At the rMS-RPBEl level, intermetallic Zn<sub>2</sub>Al<sub>3</sub> (space group P-3m1, no. 164) shows a V/N of 17.6 Å3/atom.

According to MACE-MPA-0 (machine-learned potential), intermetallic IrAl<sub>2</sub> (space group Fm-3m, no. 225) has a V/N of 17.0 Å3/atom.

At the MACE-MPA-0 (machine-learned potential) level, intermetallic MnCo<sub>3</sub>Ga<sub>2</sub> (space group P-3m1, no. 164) (P = 3 GPa) shows a V/N of 11.7 Å3/atom.

According to r2SCAN+rVV10, FePb<sub>2</sub>C<sub>6</sub>P<sub>6</sub> (space group P-3, no. 147) has a V/N of 22.3 Å3/atom.

At the GFN1-xTB (tight binding) level, lead mercury telluride (Pb<sub>4</sub>HgTe<sub>5</sub>) (space group I4/mmm, no. 139) (biaxially strained by +1% in the (001) plane) shows a V/N of 30.3 Å3/atom.

According to DFT-r2SCAN, sodium barium iridium oxide (Na<sub>2</sub>BaIrO<sub>4</sub>) (space group I-4m2, no. 119) has a V/N of 15.5 Å3/atom.

At the DFT-r2SCAN level, platinum silver silicide (Pt<sub>3</sub>AgSi<sub>6</sub>) (space group R-3m, no. 166) shows a V/N of 16.6 Å3/atom.

At the DFT-r2SCAN level, intermetallic LaCu<sub>2</sub>Ga<sub>2</sub> (space group P4/nmm, no. 129) shows a V/N of 18.3 Å3/atom.

According to MACE-MPA-0 (machine-learned potential), nickel aluminum germanide (Ni<sub>6</sub>Al<sub>5</sub>Ge) (space group Cmmm, no. 65) has a V/N of 12.1 Å3/atom.

At the DFT-PBEsol level, cubic CaSiO<sub>3</sub> perovskite (space group Pm-3m, no. 221) shows a V/N of 9.1 Å3/atom. Experiment gives CaSiO3 (P-1) a volume of 12.56 Å³/atom (diffraction).

At the DFT-PBEsol level, NaTaO3 (space group Pnma) (at 3 GPa) shows a V/N of 12.4 Å3/atom. Experiment gives NaTaO3 (Pnma) at ambient pressure a volume of 11.74 Å³/atom (diffraction).

At the DFT-r2SCAN level, Ti2WCr3 (space group P4/mmm) shows a V/N of 14.3 Å3/atom.

At the optPBE-vdW level, tin yttrium sulfide (SnY<sub>4</sub>S<sub>7</sub>) (space group P-3m1, no. 164) (P = 0.5 GPa) shows a V/N of 25.6 Å3/atom.

At the HSE06+D3 level, C<sub>16</sub>H<sub>10</sub>HgN<sub>4</sub>S<sub>4</sub> (space group C2, no. 5) (P = 3 GPa) shows a V/N of 10.8 Å3/atom. Experiment gives C16H10HgN4S4 (C2) at ambient pressure a volume of 12.51 Å³/atom (105 K, diffraction).

According to DFT-HSE06, MgHgZn<sub>2</sub>Te<sub>2</sub>Se<sub>2</sub> (space group P1, no. 1) has a V/N of 28.4 Å3/atom.

At the r2SCAN+rVV10 level, rock salt GaN (biaxially strained by -1.5% in the (110) plane) shows a V/N of 9.1 Å3/atom. When unstrained GaN (P63mc) is measured, the volume is 11.52 Å³/atom (diffraction).